crystal & space group & case & functional & remark & result & observed \\
\hline
Bi$_2$Se$_3$ & - & 2D sheet & LDA (VWN) & - & calculated direct gap E$_g$,dir 1.206 eV & - \\
CrHf$_4$CN$_4$ & R3m, no. 160 & - & GGA-PBEsol & - & ΔH$_f$ -1.52 eV per atom & - \\
SnEuO$_2$Cl$_2$ & P4mm, no. 99 & - & GGA-PBEsol & - & net magnetic moment μ 1.06 Bohr magnetons per atom & - \\
GeSi$_2$O$_6$ & C2, no. 5 & uniaxial strain ε = -1.2% along [100] & PET-OMat-S (machine-learned potential) & - & energy difference ΔE with respect to the unstrained lattice 0.411 meV atom⁻¹; applied uniaxial stress (σ > 0 for tension) -0.818 GPa & - \\
TlAlTe2 & I4/mcm & - & PET-OMAD-S (machine-learned potential) & - & V/N 29.8 Å³ per atom & - \\
Ge$_2$N$_2$O & Cmc2$_1$, no. 36 & +3% [010] uniaxial strain, lateral dimensions fixed & GGA-PBEsol & - & calculated band gap 2.57 eV & - \\
Mg2SiO4 & Fd-3m & - & MACE-MPA-0 (machine-learned potential) & without LO-TO splitting & highest Γ-point phonon frequency 770 cm-1 & highest zone-centre phonon = 837 cm⁻¹ (spinel, powder, micro-Raman) \\
NiPtPd & P3m1, no. 156 & - & MACE-MPA-0 (machine-learned potential) & - & VRH shear modulus G 70.48 GPa; E$_{Hill}$ 189.2 GPa; elastic modulus C$_{11}$ 315.7 GPa; elastic modulus C$_{12}$ 154.0 GPa; elastic modulus C$_{13}$ 136.0 GPa; elastic modulus C$_{33}$ 315.7 GPa & - \\